First-principles data

Within PBE+U, KNaVF5 (Cmcm, no. 63) is found to have an a of 5.932 Å, a unit-cell edge length b of 14.32 Å and a c of 5.932 Å.

rock-salt nickel oxide (-0.75% biaxial strain in the (001) plane) was studied in TPSS (remark: not the ground state), where its net magnetic moment μ equals 0.97 μB per atom.

Experiment gives ScFeO3 (R3c) an ordered moment of 3.71 μB (for Fe, 5 K, neutron powder diffraction). ScFeO3 (R3c, no. 161) was studied in WC, where its DOS within ~0.2 eV of EF equals 0.712 states/eV per atom, its degree of spin polarisation around EF equals -48.50 % and its largest local spin magnetic moment μ_spin equals 2.034 Bohr magnetons.

Within GGA-PBEsol, Be2C (Fm-3m) (+3% uniaxial strain along [110], other dimensions held) is found to have an average nearest-neighbor distance ⟨dNN⟩ of 1.867 Å, a minimum distance from C to its nearest neighbors of 1.867 Å and a maximum distance from C to its first-shell neighbors of 1.908 Å.

MgZnGe2O6 (R3, no. 146) was studied in GW (G₀W₀@PBE), where its computed band gap Eg equals 5.07 eV.

H2Mg2SiO5 (Imm2, no. 44) (+1% biaxial strain in the (001) plane) was studied in GGA-PBEsol (remark: doubtful), where its reciprocal of the direction-averaged inverse hole effective mass equals 6.436 m_0.

A 2D slab of TiSn2Se6 (-3% uniaxial strain along a shortest lattice vector) was studied in GGA-PBE, where its a equals 3.603 Å, its unit-cell edge length b equals 20.16 Å, its average nearest-neighbor distance ⟨dNN⟩ equals 2.633 Å, its separation of the outermost nuclei along the surface normal equals 3.278 Å, its minimum distance from Sn to its nearest neighbors equals 2.684 Å and its maximum distance from Sn to its first-shell neighbors equals 2.782 Å.

Within GGA-PBEsol, ScGa2AlO6 (R3, no. 146) is found to have a computed Eg^dir of 4.174 eV.

anatase hafnium oxide (+1% biaxial strain in the (001) plane, other dimensions held) was studied in GGA-PBEsol (remark: doubtful), where its reciprocal of the direction-averaged inverse hole effective mass equals 1.057 m_0.

In experiments on CoFe (CuZn type, Pm-3m) at ambient pressure, the ordered moment is 3 μB (for Fe, ordered state). Within LDA (VWN), B2 CoFe (Pm-3m, no. 221) (at 12 GPa) is found to have a DOS within ~0.2 eV of EF of 0.829 states/eV per atom, a degree of spin polarisation around EF of -69.11 % and a largest local spin magnetic moment μ_spin of 2.591 Bohr magnetons.

When InAs (Fm-3m) is measured, the bulk modulus is 40.6 GPa (rock-salt, high-pressure phase, extrapolated to zero pressure, EDXD). Within DFT-LDA, rock-salt indium arsenide (Fm-3m, no. 225) is found to have a bulk modulus of 76 GPa.

Li2AuCl3 (P-3m1, no. 164) (on the lattice of In2AuCl3) was studied in HSEsol, where its computed band gap Eg equals 2.48 eV.

Within PET-MAD-S 1.6 (machine-learned potential), NbTaSi2 (Pmm2, no. 25) (at 2.5 GPa) is found to have a volume of 15.5 Å³/atom.

Within PET-OMAD-S (machine-learned potential), Sn2Si (Imm2, no. 44) is found to have an E_form of 0.11 eV atom⁻¹.

Measurements on GeO2 (phase not stated) find a formation enthalpy of -2.005 eV/atom (crystalline). GeO2 (P63/mmc) was studied in r²SCAN, where its E_form equals -1.65 eV atom⁻¹.

Within MACE-MPA-0 (machine-learned potential), Zn2In2O5 (P6_3/mmc, no. 194) is found to have an arithmetic mean of the Voigt and Reuss shear moduli of 44.01 GPa, a Hill-averaged Young's modulus of 119.2 GPa, an elastic tensor component C11 of 208.8 GPa, an elastic tensor component C12 of 140.8 GPa, an elastic tensor component C13 of 82.51 GPa and an elastic tensor component C33 of 201.9 GPa.

B2 NbRu (Pm-3m) was studied in MACE-MPA-0 (machine-learned potential) (remark: doubtful: the cell is unstable against strain in DFT), where its elastic tensor component C11 equals 137.2 GPa, its elastic tensor component C12 equals 216.6 GPa and its elastic tensor component C44 equals 34.83 GPa.

Within r²SCAN, HgCoVO4 (Cmcm, no. 63) is found to have a net magnetic moment μ of 0.56 μB per atom.

LiBaBi (P-62m) (+2% uniaxial strain along [0001], other dimensions held) was studied in GGA-PBE, where its E_strained − E_unstrained equals 2.060 meV per atom and its uniaxial stress σ (positive in tension) equals 1.050 GPa.

Within DFT-LDA, a 2D slab of InGaSSe (+1% biaxial strain in its plane) is found to have a computed band gap Eg of 1.35 eV.

W2PtGa5 (P4/mmm, no. 123) was studied in PET-OMat-S (machine-learned potential), where its bulk modulus equals 149 GPa.

Within GGA-PBE, Ta2GaC MAX phase is found to have a DOS within ~0.2 eV of EF of 0.396 states/eV per atom.

SnSi (Pmma, no. 51) (Pmm2 order with 50% unlike pairs) was studied in GGA-PBE, where its DOS within ~0.4 eV of EF equals 0.122 states/eV per atom and its configurational energy (Pmma ordering taken as zero) equals 0.009 meV per atom.

Within PBEsol+SOC, NaCl-type lanthanum phosphide (-3% biaxial strain in the (001) plane) (remark: doubtful) is found to have a DOS within ~0.2 eV of EF of 0.123 states/eV per atom.

As measured, unstrained NbP (NbAs type, I41md) has a = 3.33, c = 11.38 Å. As measured, unstrained NbP (tetragonal, I41md) has a density of 6.54 g/cm³ (theoretical density). niobium phosphide (NbP) (I4_1md, no. 109) (-1.6% uniaxial strain along [110]) was studied in r²SCAN, where its a equals 3.310 Å, its c equals 11.53 Å, its calculated density equals 6.512 g cm⁻³, its average nearest-neighbor distance ⟨dNN⟩ equals 2.514 Å, its minimum distance from Nb to its nearest neighbors equals 2.514 Å and its maximum distance from Nb to its first-shell neighbors equals 2.550 Å.

Within GGA-PBE, CsRb (P4/mmm) is found to have a calculated density of 1.781 g cm⁻³, an average nearest-neighbor distance ⟨dNN⟩ of 5.109 Å and a minimum distance from Cs to its nearest neighbors of 5.109 Å.

Within DFT-LDA, Y2CuGa8 (P4/mmm, no. 123) (+0.5% uniaxial strain along [100]) is found to have a DOS within ~0.4 eV of EF of 0.371 states/eV per atom.

Within GGA-PBEsol, CuAsF4 (Cmmm, no. 65) (at 12 GPa) is found to have an a of 6.429 Å, a unit-cell edge length b of 6.405 Å, a c of 3.439 Å, a calculated density of 5.029 g cm⁻³, an average nearest-neighbor distance ⟨dNN⟩ of 1.963 Å and an As-site bond length averaged over the 6 nearest neighbours of 2.068 Å.

Within GGA-PBEsol, LuAuSn (P6_3mc, no. 186) is found to have an a of 4.598 Å, a c of 7.231 Å, a calculated density of 12.31 g cm⁻³, an average nearest-neighbor distance ⟨dNN⟩ of 2.813 Å, a minimum distance from Sn to its nearest neighbors of 2.761 Å and a maximum distance from Sn to its first-shell neighbors of 3.306 Å.

Within DFT-LDA, a 2D slab of HfSSe is found to have a computed band gap Eg of 0.55 eV.

Within PBE0, CsAuF2 (R-3m, no. 166) is found to have a computed band gap Eg of 2.78 eV.

Within GGA-PBEsol, PdNi3Ge2Si2 (Pm, no. 6) (+1.6% biaxial strain in the (100) plane) is found to have a DOS within ~0.2 eV of EF of 0.304 states/eV per atom and an average in-plane stress (σxx + σyy)/2 (tensile > 0) of 3.691 GPa.